DFT results

DFT (PBEsol) predicts that wolframite-type gallium niobate has a CBM effective mass of 1.05 mₑ. DFT (PBEsol) predicts that ordered Rb<sub>0.5</sub>K<sub>0.5</sub>CuC<sub>2</sub> (space group P-4m2) ((1,1) superlattice) has a CBM effective mass of 0.40 mₑ. r2SCAN meta-GGA gives KInSb (space group C2/m) a CBM effective mass of 0.15 mₑ. r2SCAN meta-GGA gives Mg2Sn2SbPAs2 (space group P1) (1 + 1 superlattice) a CBM effective mass of 0.10 mₑ. r2SCAN meta-GGA predicts that BiHgSrNa (space group F-43m) has a CBM effective mass of 0.20 mₑ. WC gives tetragonal Ba2 F1 H1 I2 (space group P-4m2) ((1,1) superlattice) a CBM effective mass of 0.50 mₑ. SG4 predicts that MgGeAs2 (space group I-42d) has a CBM effective mass of 0.07 mₑ. r2SCAN meta-GGA predicts that BiRhS (space group P2<sub>1</sub>3) has a CBM effective mass of 0.46 mₑ. r2SCAN meta-GGA gives ordered Mo<sub>0.5</sub>W<sub>0.5</sub>N<sub>2</sub> (space group P-6m2) ((1,1) superlattice) a CBM effective mass of 0.77 mₑ. rMS-RPBEl predicts that BaSrC4 (space group C2/m) (2 + 2 superlattice) has a CBM effective mass of 0.59 mₑ. r²SCAN+D3(BJ) predicts that zinc blende ZnSe (space group F-43m) has a CBM effective mass of 0.13 mₑ. Experimentally, it has an electron mass of 0.13 m_e. r²SCAN+rVV10 gives ordered Cs<sub>0.5</sub>Rb<sub>0.5</sub>MgSb (space group P4mm) a CBM effective mass of 0.30 mₑ. PBEsol+D3(BJ) gives ordered AlSb<sub>0.5</sub>As<sub>0.5</sub> (space group Cmmm) ((1,1) superlattice) a CBM effective mass of 0.19 mₑ. r2SCAN meta-GGA gives Cs2PdBiSb (space group C2/m) (2 + 2 superlattice) a CBM effective mass of 0.31 mₑ. r2SCAN meta-GGA gives Sr<sub>2</sub>SbBr (space group R-3m) (remark: doubtful) a CBM effective mass of 0.30 mₑ. HSE06 hybrid DFT gives ordered Na<sub>0.5</sub>Li<sub>0.5</sub>TaO<sub>3</sub> (space group R3) ((2,2) superlattice) a CBM effective mass of 0.75 mₑ. AM05 predicts that Ga<sub>2</sub>AgS<sub>3</sub>Br (space group Cm) has a CBM effective mass of 0.23 mₑ. MS2 predicts that caesium dichlorobromide (CsBrCl<sub>2</sub>) (space group R-3m) has a CBM effective mass of 1.12 mₑ. vdW-DF-C09 predicts that CuLiSrO<sub>2</sub> (space group P-4m2) ((2,2) superlattice) has a CBM effective mass of 0.53 mₑ. r2SCAN meta-GGA predicts that HfRbCsF<sub>4</sub>Br<sub>2</sub> (space group Cm) ((1,1) superlattice) has a CBM effective mass of 2.56 mₑ. mBJ gives ZrSnGe2O8 (space group Cmmm) (1 + 1 superlattice) a CBM effective mass of 0.41 mₑ. HSE06 hybrid DFT predicts that ordered AgAl<sub>0.5</sub>Ga<sub>0.5</sub>O<sub>2</sub> (space group P-3m1) ((3,3) superlattice) has a CBM effective mass of 0.63 mₑ. HSE06 hybrid DFT gives Na2SiO3 (space group Cmc21) a CBM effective mass of 0.47 mₑ. rVV10 gives PtNiO<sub>4</sub> (space group P-3m1) ((2,2) superlattice) (remark: doubtful: the gap is so narrow that the bands may be inverted) a CBM effective mass of 1.21 mₑ. revTPSS predicts that ordered K<sub>0.5</sub>Na<sub>0.5</sub>YbSe<sub>2</sub> (space group P-6m2) ((1,1) superlattice) has a CBM effective mass of 0.51 mₑ. rev-vdW-DF2 gives LiTlBr4 (space group C2/m) a CBM effective mass of 0.30 mₑ. DFT (PBEsol) predicts that ordered CdSi<sub>0.5</sub>Ge<sub>0.5</sub>N<sub>2</sub> (space group P222<sub>1</sub>) ((2,2) superlattice) has a CBM effective mass of 0.21 mₑ. r2SCAN meta-GGA gives CaMgSbH (space group P-6m2) a CBM effective mass of 0.28 mₑ. rSCAN gives PbLiNaGeBr<sub>3</sub>Cl<sub>3</sub> (space group R3) ((1,1) superlattice) a CBM effective mass of 0.93 mₑ. PBEsol+U gives VNbIn<sub>2</sub>O<sub>8</sub> (space group C2/m) ((2,2) superlattice) a CBM effective mass of 2.29 mₑ. MN15-L gives BiCs<sub>2</sub>SbS<sub>4</sub> (space group R3m) ((1,1) superlattice) a CBM effective mass of 0.29 mₑ. rev-vdW-DF2 predicts that ordered GaTe<sub>0.5</sub>S<sub>0.5</sub> (space group P6<sub>3</sub>mc) has a CBM effective mass of 0.17 mₑ.